First-principles data

Task: estimate the DFT-PBE result for Ru6U5Ge6 (Im-3m, #229).
Answer: volume 18 Å³/atom

Q: What does r²SCAN+U give for PdFe2Li3F12 (P21/c, #14)?
A: The magnetic moment is 0.0 μB/atom.

Q: What does r²SCAN+rVV10 give for SnMgBa6O2 (Fm-3m, #225)?
A: The largest atomic moment is 0.36 μB, the magnetisation is 0.07 T, the size of the spin polarisation at Fermi level is 44 % and the lead of parallel spins over the best other order is 27 meV per magnetic atom.

Task: estimate the hybrid DFT (HSE06) result for AuPbF3 (Pnma, #62).
Answer: theoretical least direct gap 4.13 eV

Q: What does DFT (r2SCAN) give for KTeF7 (Fmm2)?
A: The theoretical least direct gap is 3.83 eV.

Task: estimate the r²SCAN+rVV10 result for HfCaK2Se4 (P2/m, #10).
Answer: mass that the first step gives off as Se 6.4 %

Task: estimate the DFT-PBE result for lithium sulphate (Cmcm, #63).
Answer: density 2.56 g/cm³, energy above competing phases 59 meV/atom and cohesive energy 4.53 eV/atom
Experiment gives Li2SO4 (monoclinic, P21/c) a density of 2.21 g/cm³ (298 K).

Task: estimate the hybrid DFT (HSE06) result for GaOI (Pca21, #29).
Answer: theoretical least direct gap 1.89 eV

Q: What does the Hubbard-I limit (on PBEsol, with multiplets scaled to measurement) give for EuBi3O4Br4 (P4mm)?
A: The charge-transfer energy from the filled bands to the 4f shell is 2.5 eV and the valence of the lanthanide in the Hubbard-I limit is 3.

Q: What does DFT-PBE give for cubic yttrium trihydride?
A: The formation energy is -0.5 eV/atom.
Experiment gives YH3 (P-3c1) a formation enthalpy of -64 kcal/mol (298.15 K).

Q: What does hybrid DFT (HSE06) give for NiK2Sb2 (Cmcm, #63)?
A: The theoretical band gap is 0.0 eV.

Q: What does DFT-PBE give for NaCs3Te (Pnma, #62)?
A: The volume is 72 Å³/atom.